Calculated properties

| compound | symmetry | case | method | remark | result | experiment |
|---|---|---|---|---|---|---|
| HfSiC2 | R3m | neutral Si vacancy, 28-atom cell, from the pure elements | SevenNet-l3i5+D3(BJ) (machine-learned potential) | - | E_f 5.88 eV | - |
| scheelite-type zirconium silicate | - | (101) surface plane, film thickness 12.9 Å | DFT (PBEsol) | - | valence band maximum below the vacuum level 5.88 eV | - |
| SnSiO₄ | C2 | (100) surface plane, film thickness 5.0 Å | MACE-MPA-0 (machine-learned potential) | - | surface formation energy 1.11 J m-2 | - |
| Ga4Se3S | - | neutral S vacancy in a sheet, 32-atom cell | r2SCAN meta-GGA | doubtful | electron affinity χ 4.57 eV | - |
| Li₄ZrTiSi₂O₁₀ | P4mm | - | DFT (PBEsol) | - | hole effective mass (harmonic mean over directions) 1.520 m_0; energy of mixing ΔE_mix (reference states: Li₂TiSiO₅ and Li₂ZrSiO₅, both in space group P4/nmm) 8.979 meV per atom | - |
| zincblende aluminum phosphide | F4̄3m | neutral Li at an interstitial site (Liᵢ), 32-atom supercell | DFT (PBE) | - | calculated largest E_g near the Fermi energy 1.534 eV; calculated energy gap between occupied and unoccupied states 0.000 eV | undoped AlP (zincblende, F-43m): band gap = 2.45 eV (298 K, indirect) |
| IrCo₃ | Cmc2₁ | (110) surface plane, film thickness 13.1 Å | DFT (PBE) | - | magnetic moment 1.47 μB/atom | - |
| Sb₂Se₂Te | R3̄m | - | r2SCAN+D4 | - | hole effective mass (harmonic mean over directions) 0.299 m_0 | - |
| Ga4P2AsSb | R3m | Si substituting for Sb, 1 in 4 | DFT (PBE) | - | a-axis lattice constant 4.016 Å; cell length c 39.84 Å; average distance from the dopant site to its 4 nearest neighbors 2.402 Å; change in cell volume per atom -2.380 % | - |
| orthorhombic germanium monosulfide | - | isolated sheet, 3 ML | DFT-LDA | doubtful | electron band mass 1.66 m_0 | - |
| rocksalt zinc oxide | Fm3̄m | (001) surface plane, film thickness 10.7 Å | DFT-LDA | doubtful: it includes the strain energy of another functional's geometry | surface formation energy 0.99 J m-2 | - |
| W3GeSi5 | Fmm2 | In substituting for Si (next to 1 Ge, 4 Si and 5 W), 6.67% In | DFT (PBEsol) | doubtful | N(E) within ~0.4 eV of E_F 0.189 states/eV per atom | - |
| Ge3SSeTe | Cm | (010) surface, 8.0 Å film | PW91 | - | valence band maximum below the vacuum level 5.01 eV | - |
| MgZnO₂ | R3̄m | (112̄0) surface plane, film thickness 6.1 Å | MACE-MPA-0 (machine-learned potential) | - | surface formation energy 1.66 J m-2 | - |
| Ti₂Mo₅ | Fmmm | - | MACE-MPA-0 (machine-learned potential) | - | bulk modulus K 225 GPa | - |
| LiBeAs | P4/nmm | (100) surface plane, film thickness 14.9 Å | SCAN | - | electron affinity χ 2.78 eV | - |
| In₄GaP₅ | Cm | neutral Ga-on-P antisite defect (GaP) (site 2 of 5), 30-atom supercell | DFT (PBEsol) | - | average outward movement of the atoms coordinating the defect site 0.050 Å; largest displacement of a host atom 0.126 Å | - |
| PtPdSi₂ | P2₁/m | (010) surface plane, film thickness 5.4 Å | DFT (PBEsol) | - | calculated band gap 0.00 eV | - |
| MgCdZnO₃ | Cm | La-on-Mg substitution (LaMg) (site 1 of 2), 25% La-doped | BLYP | - | calculated largest E_g near the Fermi energy 1.059 eV; calculated energy gap between occupied and unoccupied states 0.000 eV | - |
| magnesium oxide (MgO) | I4/mmm | P-on-O substitution (PO), +0.8% (001) epitaxial strain, dopant fraction 1/27 | r2SCAN+D3(BJ)-ATM | - | cell spin magnetic moment 1 μ_B; largest local spin magnetic moment μ_spin 0.325 μ_B | - |
| BiSbSeTe₂ | P2/m | isolated sheet, 2 ML | r2SCAN+D3(BJ) | - | hole effective mass (harmonic mean over directions) 0.488 m_0 | - |
| ScIn₂Cu₃O₆ | C2/m | (010) surface plane, film thickness 9.8 Å | DFT (PBEsol) | - | surface formation energy 0.95 J m-2 | - |
| wurtzite SiGe | - | (112̄0) surface plane, 7.8-Å-thick slab passivated with hydrogen | HSE06@PBE | - | electron affinity χ 2.77 eV | - |
| hawleyite (cadmium sulfide) | - | (110) surface plane, film thickness 12.4 Å | HSEsol | - | electron affinity χ 4.34 eV | CdS (P63mc): electron affinity = 4.5 eV (approximate value) |
| AlB₅N₆ | Cm | P-on-N substitution (PN) (site 3 of 6), sublattice concentration 1/24 | LAK | doubtful: it includes the strain energy of another functional's geometry | substitution energy E_sub 4.52 eV | - |
| PdAg₂ | C2/m | (100) surface plane, film thickness 8.5 Å | DFT (PBEsol) | doubtful | N(E) within ~0.2 eV of E_F 0.304 states/eV per atom | - |
| AlGa₃N₄ | Pm3̄m | - | DFT (PBEsol) | - | highest Gamma-point phonon wavenumber of the calculated cell 602.8 cm-1; energy of mixing ΔE_mix (reference states: AlN and GaN, both in space group Fm3̄m) 25.21 meV per atom | - |
| LuScFe₄O₈ | C2/m | neutral native Lu interstitial (Luᵢ), 28-atom supercell | DFT (PBEsol) | not the ground state | N(E) within ~0.4 eV of E_F 0.431 states/eV per atom; spin polarization near the Fermi level -46.61 %; cell spin magnetic moment 28.98 μ_B; largest local spin magnetic moment μ_spin 3.375 μ_B | - |
| WMoS₄ | Pmmn | isolated sheet, 1-layer-thick film | r2SCAN+D3(BJ) | - | E_form -0.94 eV atom⁻¹ | - |
| manganese(III) chloride (MnCl₃) | P3₂12 | isolated sheet, 2 ML | HSE06 hybrid DFT | not the ground state | calculated band gap 1.68 eV | - |
| zirconium titanate (ZrTiO₄) | Pc | - | r2SCAN meta-GGA | - | volume 11.0 A^3/atom | - |
| GaAl2N3 | Cm | neutral O interstitial, 36-atom cell | SCAN | - | calculated largest E_g near the Fermi energy 3.807 eV; calculated energy gap between occupied and unoccupied states 3.807 eV | GaAl2N3 (alloy, P63mc): band gap = 4.87 eV (film, optical transmittance and reflectance) |